First-principles data

According to MS2, Au4Sc (No. 87) has an enthalpy of formation of -0.58 eV/atom. Experiment gives it a formation enthalpy of -286.5 kJ/mol (high-temperature direct synthesis calorimetry).
According to r²SCANh, Ga31YO48 (No. 1) has a volume per atom of 9.4 A^3/atom.